{"compound": "Bi₄GeSe₇", "space_group": "P-3m1, No. 164", "system": "neutral vacant Se site, μ_Se at the Se-rich limit", "method": "r²SCAN+rVV10", "ΔEf [eV]": 1.80}
{"compound": "La₅Cu₆", "space_group": "Cmmm, No. 65", "method": "r2SCAN", "remark": "the magnetic order is undecided", "largest local moment [μ_B]": 0.10, "spontaneous magnetization [T]": 0.05, "unsigned degree of spin polarisation at EF [%]": 0.00}
{"compound": "PbPdO₂", "space_group": "Imma, No. 74", "method": "r2SCAN", "B0 [GPa]": 96}
{"compound": "Sc₆GeS₄", "space_group": "Cmcm, No. 63", "method": "r2SCAN", "mass density [g cm⁻³]": 3.79, "energy relative to the most stable decomposition products [meV atom⁻¹]": 14, "cohesive energy per atom [eV atom⁻¹]": 5.38, "DOS at the Fermi level [per eV per atom]": 0.48}
{"compound": "TiTaN", "space_group": "Pmn2₁, No. 31", "method": "PBEsol", "formation enthalpy [eV atom⁻¹]": -1.27}
{"compound": "Mg2SnGeN4", "space_group": "Pmn21", "method": "r2SCAN", "calculated VBM–CBM gap [eV]": 1.95}
{"compound": "Mg₂FeF₆", "space_group": "P4₂/mnm, No. 136", "method": "r²SCAN+U, at 300 K with vibrations", "atomic volume at room temperature with phonon contributions (r2SCAN+U) [Å³ per atom]": 11.47}
{"compound": "MoN", "space_group": "P6₃/mmc, No. 194", "system": "(10-11) surface plane", "method": "r2SCAN", "specific surface energy [J/m²]": 2.14}
{"compound": "HfZr₅N₅", "space_group": "C2/m, No. 12", "method": "OFR2", "magnetic moment [μB/atom]": 0.00}
{"compound": "Zr₃GaC", "space_group": "Cmcm, No. 63", "method": "r2SCAN", "magnetic moment [μB/atom]": 0.00}
{"compound": "SbAsS3", "space_group": "Pnma", "method": "r²SCAN+rVV10", "B0 [GPa]": 28}
{"compound": "AgGaSeS", "space_group": "Cc, No. 9", "system": "(010) surface plane", "method": "r2SCAN", "ionization energy [eV]": 6.00}
{"compound": "Co₈Al₁₆O", "space_group": "R-3m, No. 166", "system": "spin-unpolarized", "method": "r2SCAN", "mass density [g cm⁻³]": 4.84, "cohesive energy per atom [eV atom⁻¹]": 4.39, "DOS at the Fermi level [per eV per atom]": 0.529}
{"compound": "iridarsenite (IrAs₂)", "method": "G0W0@r²SCAN (with r²SCAN's spin-orbit coupling added)", "calculated minimum direct band gap (G0W0+SOC) [eV]": 1.52, "calculated energy of the minimum direct gap above Eg in G₀W₀ with SO coupling [eV]": 0.35}
{"compound": "FeCo5Ga2", "space_group": "P4/mmm", "method": "r2SCAN", "magnetic moment [μB/atom]": 1.35}
{"compound": "Rh4Pt", "space_group": "Immm", "method": "r2SCAN", "magnetic moment [μB/atom]": 0.00}
{"compound": "Zr₂SiN", "space_group": "P6₃/mmc, No. 194", "system": "(10-10) surface plane", "method": "r2SCAN", "WF [eV]": 3.30}
{"compound": "Mg2Rh5ZnB2", "space_group": "P4/mbm", "method": "r2SCAN", "elongation ratio of the Wulff shape": 1.13, "flatness of the equilibrium crystal habit": 1, "percentage area of the main crystallographic form in the equilibrium habit [%]": 35, "Wulff-averaged surface energy [J/m²]": 2.04, "formation energy ΔEf for a 5 nm crystallite [eV atom⁻¹]": -0.427, "degree of sphericity of the equilibrium crystal habit": 0.96}
{"compound": "Sr₂Pd₇ZnP₃", "space_group": "I-4m2, No. 119", "system": "(001) surface plane", "method": "r2SCAN", "specific surface energy [J/m²]": 1.05}
{"compound": "Gd₃NCl₆", "space_group": "P-1, No. 2", "method": "r2SCAN", "mass density [g cm⁻³]": 4.77, "energy relative to the most stable decomposition products [meV atom⁻¹]": -3, "cohesive energy per atom [eV atom⁻¹]": 4.96}
{"compound": "HfCuGe", "space_group": "Pnma", "system": "(210) surface", "method": "r2SCAN", "WF [eV]": 4.34}
{"compound": "PdTe5", "space_group": "P2/m", "method": "r2SCAN", "elastic shear modulus [GPa]": 18, "elastic modulus (E) [GPa]": 46}
{"compound": "NbMo4Ni4P4", "space_group": "I4/m", "system": "(301) surface", "method": "RPBE", "remark": "on (301), C next to Mo and Nb, O to Nb", "dissociative adsorption barrier of gas-phase CO (RPBE) [eV]": 0.19, "dissociation barrier of adsorbed CO (RPBE) [eV]": 1.74, "RPBE transition-state energy for CO dissociation [eV]": 0.19, "RPBE energy of CO fragments coadsorbed on neighboring sites [eV]": -1.10}
{"compound": "LaAlGe₂O₇", "space_group": "P2₁/c, No. 14", "method": "r²SCAN+rVV10", "atomic volume [Å³ per atom]": 12.4}
{"compound": "Sr2NiScPO3", "space_group": "P4/nmm", "system": "neutral O vacancy, O-rich", "method": "PBEsol", "ΔEf [eV]": 5.74}
{"compound": "cubic pyrochlore Y₂Ge₂O₇", "system": "(211) surface plane", "method": "r2SCAN", "specific surface energy [J/m²]": 1.54}
{"compound": "olivine-type Cd₂GeO₄", "method": "r²SCAN, Reuss's bound at 300 K", "Reuss bulk modulus KR at room temperature (r2SCAN) [GPa]": 109.7}
{"compound": "Cd₂ZnSe₃", "space_group": "Cc, No. 9", "method": "r2SCAN", "elastic shear modulus [GPa]": 19, "elastic modulus (E) [GPa]": 51}
{"compound": "Ho₅Tl₂Ga", "space_group": "I4/mcm, No. 140", "system": "(321) surface plane", "method": "r2SCAN", "WF [eV]": 3.49}
{"compound": "stranskiite (CuZn₂(AsO₄)₂)", "method": "HSE06", "atomic volume [Å³ per atom]": 12.2, "experiment": "volume = 12.04 Å³/atom (diffraction)"}
{"compound": "InGaN2", "space_group": "Pmc21", "method": "the RPA on formation and cohesion (on r²SCAN's orbitals)", "cohesive energy in the random-phase approximation [eV atom⁻¹]": 3.99}
{"compound": "SrLaIn", "space_group": "P63/mmc", "system": "(11-24) surface", "method": "r2SCAN", "WF [eV]": 2.81}